First-principles data

According to r2SCAN meta-GGA, N substituting for O (next to 1 W) in WO3 (P-421m) (8.33% N) (remark: doubtful) has a largest atomic spin magnetic moment of 0.594 μ_B.
At the DFT (PBE) level, a neutral N vacancy (VN) (site 1 of 3) in Hf4N3 (No. 160) (Hf-rich environment, 28 atoms per supercell) (remark: doubtful: it includes the strain energy of another functional's geometry) shows a formation energy of 0.04 eV.
At the DFT (PBE) level, NiPtTe2(11-20) surface (No. 160) (3.9-Å-thick slab) shows an E_vac − E_CBM of 4.76 eV.
According to DFT (PBEsol), Pb incorporated on the Al sublattice (PbAl) (site 2 of 2) in Al2GaInO6 (No. 146) (sublattice concentration 1/8) has an energy of substitution of 6.87 eV.
At the MACE-MPA-0+D3(BJ) (machine-learned potential) level, a neutral Al vacancy (VAl) (site 1 of 2) in Al2Ga3InN6 (No. 8) (36-site supercell, all Δμ = 0 relative to the elemental phases) shows a formation energy of 8.19 eV.
At the DFT (PBEsol) level, 2H-SiC (P63mc) shows an a of 3.078 Å and a unit-cell parameter c of 5.050 Å. As measured, it has a = 3.082, c = 5.039 Å (α, hexagonal).
At the DFT (PBEsol) level, Ni substituting for Pt in PtHgSn (F-43m) (1 in 8) shows an a of 6.358 Å, a doped-site bond distance d_avg, averaged over the 8 nearest neighbours of 2.659 Å and a change in cell volume per atom of -1.694 %.
At the HSE06@PBE level, Al2GaIn3P2As4 (No. 6) shows a theoretical band-gap energy of 1.15 eV.
According to DFT (PBE), MoSiC2 (No. 160) has a density of states N(E) averaged over approximately EF ± 0.2 eV of 0.398 states/eV per atom and a Fermi velocity averaged over the Fermi surface of 3.028 10⁵ m/s.
At the r2SCAN meta-GGA level, In2NP(11-20) surface (No. 160) (5.7-Å-thick slab) shows an ionization potential (IP) of 5.18 eV.
According to DFT (PBE), a neutral V-on-P antisite (site 2 of 4) in TiVP4O14 (P1) (40-atom cell) has a total spin moment ms of the cell of 2 μ_B and a largest atomic spin magnetic moment of 0.778 μ_B.
At the HSE06@PBE level, the (11-20) surface of KBiS2 (R-3m) (6.2 Å film) shows a theoretical Eg^dir of 1.367 eV. When bulk KBiS2 (alloy, Fm-3m) is measured, the band gap is 1.23 eV (diffuse reflectance).
According to HSE06 hybrid DFT, WSSe (No. 6) has a theoretical band-gap energy of 1.28 eV. Experimentally, WSSe (P3m1) has an optical gap of 1.89 eV (film, 1 layer, 4 K, reflectance contrast and photoluminescence).
At the rev-vdW-DF2 level, a 2D sheet of graphite (carbon) (No. 194) (3 layers thick) shows a mean NN distance of 1.423 Å, a geometric thickness (center to center of the outermost atoms) of 6.659 Å and a mean interlayer distance of 3.329 Å.
According to PET-OMAD-S (machine-learned potential), BAl3N4 (No. 6) has a formation energy of -1.26 eV atom⁻¹.
At the DFT (PBEsol) level, orthorhombic nickel germanide (No. 62) shows a formation energy of -0.37 eV atom⁻¹.